DFT results

Measurements on unstrained Pd2B (Pnnm) find a volume of 12.47 Å³/atom (diffraction). Within DFT (r2SCAN), Pd₂B (space group Pnnm) (biaxially strained by -2.4% in the (100) plane) is found to have a volume of 12.5 Å³ per atom.

AlB₅N₆ (space group P3m1) (biaxially strained by +2.25% in the (0001) plane) was studied in DD-RSH-CAM, where its calculated smallest direct gap equals 7.623 eV.